compound  symmetry  system  method  remark  result  lab value
Pb₂Te₇O₁₆  P3  -  hybrid DFT (HSE06)  -  calculated VBM–CBM gap 4.43 eV  -
Sc2H2S  P-3m1  spin-orbit: if heavy  r²SCAN with the coupling to phonons  -  γ (r2SCAN, with SOC correction if any) 2.24 mJ/(mol K²)  -
Fe5CoB2  I-4m2  (001) surface  DFT (r2SCAN)  -  surface energy γ 2.72 J/m²  -
Ca₂Al₃O₆  I4̄3m  -  DFT (r2SCAN)  -  modulus of rigidity (G) 31 GPa; Young modulus 77 GPa  -
KMg₂SbP(100) surface  P4/nmm  -  r²SCAN+rVV10  -  E_vac − E_F 3.15 eV  -
SnTaO₃N  Cm  -  DFT (r2SCAN)  -  net magnetization 0.00 μ_B/atom  -
ThNb₃O₆  P6₃22  -  DFT (r2SCAN)  -  cell volume per atom 13.3 A^3/atom  -
cubic Th3P4-type titanium(IV) nitride  -  -  DFT (r2SCAN)  -  bulk modulus K 149 GPa  bulk modulus = 290 GPa (X-ray P-V equation of state in a diamond anvil cell)
K₂SrBeI₄Br₂  Cmc2₁  -  Boltzmann equation in r²SCAN  -  average phonon linewidth-to-frequency ratio at 300 K from the Boltzmann transport equation with r2SCAN 11.02 %  -
lithium strontium phosphate (LiSrPO₄)  P31c  (112̄2) face  DFT (r2SCAN)  perhaps lowered by a distortion  surface energy γ 0.96 J/m²  -
CdGa₂SiP₄  I4̄  -  DD-r²SCANH with spin-orbit coupling  -  DD-r2SCANH minimum direct gap minus fundamental gap 0.03 eV  -
Na₂PdH₂(001) surface  I4/mmm  -  r²SCAN+rVV10  -  surface energy γ 0.29 J/m²  -